Calculated properties

* K2CaSn2S4 (C2/m): optPBE-vdW (remark: doubtful: it includes the strain energy of another functional's geometry) formation energy -1.24 eV per atom
* Nb2Co5Ir (I4/mmm): r2SCAN formation energy -0.10 eV per atom
* Tl2BiAsTe4 (P2/m), neutral O interstitial, supercell of 32 atoms: HISS computed maximum gap around the Fermi energy 0.693 eV, computed HOMO-LUMO gap 0.000 eV
* NaBaIrH6 (F-43m), neutral Ba monovacancy, 72-site supercell, all Δμ = 0 relative to the elemental phases: PBEsol ΔE_f 7.98 eV
* Ag4Zn3 (I4/mmm), neutral Ag monovacancy (site 1 of 2), supercell of 35 atoms: r2SCAN (remark: doubtful) DOS within ~0.4 eV of E_F 0.279 states/eV per atom
* In3Se2S (P3m1), neutral Se vacancy (site 1 of 4), 48-atom cell: HSE06+D3(BJ) computed maximum gap around the Fermi energy 0.874 eV, computed HOMO-LUMO gap 0.874 eV
* SmCuSi (P63/mmc): r2SCAN DOS within ~0.4 eV of E_F 1.359 states/eV per atom, spin polarization near the Fermi level 70.30 %, max. atomic spin moment m_s 5.517 Bohr magnetons
* YNi2CuGa4 (R-3m), (11-20) facet, slab thickness = 10.1 Å: vdW-DF2 (remark: doubtful: it includes the strain energy of another functional's geometry) surface energy per unit area 0.64 J m⁻²
* Y2Ir3PdGa4 (C222), Co substituting for Ir (4-fold site), 1 out of 9: mBEEF (remark: doubtful: it includes the strain energy of another functional's geometry) substitutional energy 0.94 eV
* delafossite AgInO2 (R-3m), vanadium substituting for In, 1 out of 7: PBEsol (remark: doubtful: the moment doesn't fit the electron count, so bands are partly filled on this k-mesh) computed maximum gap around the Fermi energy 0.549 eV, computed HOMO-LUMO gap 0.000 eV [lab value: AgInO2 (R-3m): optical gap 2.1 eV (from a Tauc plot, at an unstated temperature, by diffuse reflectance, on a powder)]
* In6GaSn2 (C2/m), neutral Ga-on-In antisite (next to 9 In and 2 Sn), 27-atom cell, from the pure elements: PBEsol ΔE_f 0.15 eV
* GaSe (Fm-3m): PBEsol (remark: doubtful) DOS within ~0.4 eV of E_F 0.349 states/eV per atom